- monoclinic FeRuSr₂O₆ [C2/m, #12], +0.5% uniaxial strain along [100]: PET-OMat-S (machine-learned potential) volume 12 Å³/atom
- B2 YAl: optB88-vdW volume 23 Å³/atom
- monoclinic Ga₄Ba₃Ge₂ [C2/m, #12], +0.75% biaxial strain in the (001) plane: GGA-PBEsol volume 28 Å³/atom
- rhombohedral Ni₂Co₇Y₃ [R3̄m, #166]: SevenNet-0 (machine-learned potential) volume 15 Å³/atom
- C12Cl8N4Se2 [C2/m]: HSE06+D3(BJ) volume 17 Å³/atom
- antiperovskite Ca3SnO [Pm-3m], -0.75% uniaxial strain along [111]: WC volume 22 Å³/atom [measured: unstrained Ca3SnO (Pm-3m): volume 22.59 Å³/atom (diffraction)]
- hexagonal Au₂Ba [P6/mmm, #191]: PET-OMAD-S (machine-learned potential) volume 27 Å³/atom [measured: volume 27.44 Å³/atom (diffraction)]
- rhombohedral TaAl₂LiO₆ [R3̄, #148]: HSE volume 10 Å³/atom
- Mn6CoPtNi4 [Amm2]: GGA-PBEsol volume 12 Å³/atom
- tetragonal Nb₅V₄ [I4/mmm, #139]: r²SCAN volume 16 Å³/atom
- monoclinic CdZnSr₄O₆ [C2/m, #12], at 2 GPa: HSE volume 15 Å³/atom
- Bi4Sb2Se3 [P-3m1]: rev-vdW-DF2 volume 30 Å³/atom
- rhombohedral NiSr₃O₄ [R3̄c, #167]: rigid-ion Morse (force field) volume 16 Å³/atom
- cubic Pd₃EuB [Pm3̄m, #221]: PET-OMat-S (machine-learned potential) volume 17 Å³/atom [measured: volume 14.78 Å³/atom (diffraction)]
- monoclinic Y₂O₃, +1.5% biaxial strain in the (010) plane: GGA-PBEsol volume 14 Å³/atom [measured: unstrained Y2O3 (Ia-3): volume 14.87 Å³/atom (diffraction)]
- SrMnIn3 [Pm-3m], +1% uniaxial strain along [001]: r²SCAN volume 28 Å³/atom
- Ba2TeSe [P4/mmm]: GGA-PBEsol volume 33 Å³/atom
- orthorhombic GaCo₃Mn₂ [Cmmm, #65]: GGA-PBEsol volume 11 Å³/atom
- Sc2Pt9Ga [P4/mmm]: r²SCAN volume 15 Å³/atom
- hexagonal Ru₇Ge₃Si [P6̄m2, #187]: r²SCAN volume 15 Å³/atom
- orthorhombic ZnCd₃STeSe₂ [Amm2, #38]: Stillinger-Weber (force field) volume 27 Å³/atom
- hexagonal Gd₂O₂S [P3̄m1, #164], +1.5% biaxial strain in the (11-20) plane: GGA-PBEsol volume 17 Å³/atom [measured: unstrained Gd2O2S (P-3m1): volume 17.15 Å³/atom (293 K, diffraction)]
- tetragonal ScBiCu₂Se₄ [I4̄2m, #121]: MACE-MPA-0 (machine-learned potential) volume 27 Å³/atom
- orthorhombic Ga₄InP₂As₃ [Imm2, #44], -2% uniaxial strain along [010]: r²SCAN volume 22 Å³/atom